{"compound": "MgIn", "space_group": "Fd-3m", "method": "r²SCAN", "average volume per atom [A^3/atom]": 23, "lab value": "MgIn (P4/mmm): volume 23.03 Å³/atom (diffraction)"}
{"compound": "Ni₃MgO₄", "space_group": "Pm-3m, cubic", "method": "r²SCAN", "average volume per atom [A^3/atom]": 9}
{"compound": "Li2ScMgSnSb", "space_group": "R3m", "method": "HSE06", "average volume per atom [A^3/atom]": 25}
{"compound": "TmAgTe2", "space_group": "P3m1", "method": "r2SCAN+rVV10", "average volume per atom [A^3/atom]": 31}
{"compound": "AlZr4N3", "space_group": "P63/mmc", "method": "PBEsol", "average volume per atom [A^3/atom]": 14}
{"compound": "TiPbRa₂O₆", "space_group": "Fm-3m, cubic", "method": "r²SCAN", "average volume per atom [A^3/atom]": 15}
{"compound": "La2Ti4O11", "space_group": "P63", "method": "r²SCAN", "average volume per atom [A^3/atom]": 11}
{"compound": "magnesium hydroxybromide", "space_group": "P6₃mc, hexagonal", "method": "r2SCAN+rVV10", "average volume per atom [A^3/atom]": 14}
{"compound": "ZnPt₅As", "space_group": "P4/mmm, tetragonal", "method": "r²SCAN", "average volume per atom [A^3/atom]": 16}
{"compound": "Ru₃TiO₈", "space_group": "Immm, orthorhombic", "method": "r²SCAN", "average volume per atom [A^3/atom]": 11}
{"compound": "SnNb₄Ti₂Te", "space_group": "Pmmm, orthorhombic", "method": "r2SCAN+rVV10", "average volume per atom [A^3/atom]": 18}
{"compound": "HfTa4C4", "space_group": "I4/m", "method": "r²SCAN", "average volume per atom [A^3/atom]": 12}
{"compound": "InTi₂N MAX phase", "method": "PBEsol", "average volume per atom [A^3/atom]": 14}
{"compound": "Ca4MgAl10C10", "space_group": "P3m1", "method": "r²SCAN", "average volume per atom [A^3/atom]": 13}
{"compound": "Bi₂PbBa₄", "space_group": "I-42d, tetragonal", "method": "r²SCAN", "average volume per atom [A^3/atom]": 44}
{"compound": "ZnAlAsSe", "space_group": "R3m", "method": "r²SCAN", "average volume per atom [A^3/atom]": 23}